Simulation summary

* LiAg2NbSe3S (Cm): PBE0 atomic volume 30.0 Å3/atom
* antiperovskite La3InC: DFT-LDA atomic volume 27.3 Å3/atom
* SmNi2P2 (Fmmm): SevenNet-l3i5 (machine-learned potential) atomic volume 14.6 Å3/atom
* La3YSc2Se3S3 (Cm): r²SCAN atomic volume 23.4 Å3/atom
* TaNbP2 (Pmm2), (010) plane strained biaxially by -0.75%: HSE12s atomic volume 15.4 Å3/atom
* MnIr7 (Fm-3m): MS0 (remark: not the ground state) atomic volume 13.6 Å3/atom
* Mo2Cu3Ag3 (Amm2): GGA-PBEsol atomic volume 14.6 Å3/atom
* AlBP2 (P-4m2): r²SCAN+D3(BJ)-ATM atomic volume 15.7 Å3/atom
* palladium dioxide (P63mc), (0001) plane strained biaxially by +1.5%: r²SCAN+D3(BJ) atomic volume 11.5 Å3/atom
* Mg3Cd2O5 (Immm): PET-OMAD-S (machine-learned potential) atomic volume 10.9 Å3/atom
* ZnSn (Pm-3m): MACE-MPA-0 (machine-learned potential) atomic volume 22.2 Å3/atom
* InGa2AlAs4 (R3m): vdW-DF3-opt1 atomic volume 24.0 Å3/atom
* tin monoxide (P213): GGA-PBEsol atomic volume 17.6 Å3/atom [measured: SnO (P4/nmm): volume 18.13 Å³/atom (296 K, diffraction)]
* GaAlP2 (P-4m2): GFN1-xTB (tight binding) atomic volume 21.9 Å3/atom
* tetragonal silicon disulfide (I-42d), (001) plane strained biaxially by +0.8%: DFT-LDA atomic volume 20.6 Å3/atom [measured: unstrained SiS2 (I-42d): volume 21.34 Å³/atom (diffraction)]
* L1₁-ordered PtCu: DFT-LDA atomic volume 13.0 Å3/atom